Q: What does r2SCAN give for a 2D sheet of CdMnCl₄?
A: The maximum spin magnetic moment on a single atom is 4.424 μ_B.

Q: What does rev-vdW-DF2 give for HgCl₂ (mercuric chloride) (R-3m)?
A: The calculated density is 5.809 g/cm3, the mean nearest-neighbour (NN) spacing is 2.708 Å, the unit cell dimension a is 3.936 Å, the unit cell dimension c is 17.36 Å and the ⟨dNN⟩ (Hg site, 6-fold coordination) is 2.708 Å.
Experiment gives HgCl2 (Pnma) a density of 5.42 g/cm³ (specific gravity).

Task: estimate the r2SCAN result for Ba₂SbTaO₆ (P4/mmm).
Answer: average volume per atom 15.1 Å³ per atom

Task: estimate the PBE result for GaAlO3 (R3c).
Answer: calculated band gap 3.62 eV
Experimentally, GaAlO3 (alloy, R-3c) has a band gap of 6.45 eV (film, XPS energy-loss onset).

Q: What does r2SCAN give for InGa₂Al₂As₅ (Cm)?
A: The mh* (harmonic average over directions) is 0.184 m_e.

Task: estimate the SevenNet-l3i5 (machine-learned potential) result for Pb₂Sn₂N₃F₃ (Pmmm) (remark: without LO-TO splitting).
Answer: highest phonon wavenumber at q = 0 (without LO–TO splitting) 804 cm^-1

Q: What does bond-order (force field) give for Cd₅ZnTe₆ (P3m1) (+2.25% biaxial strain parallel to (11-20))?
A: The average volume per atom is 33.8 Å³ per atom.

Task: estimate the PBEsol result for SnGe₃ (R3m).
Answer: average volume per atom 25.8 Å³ per atom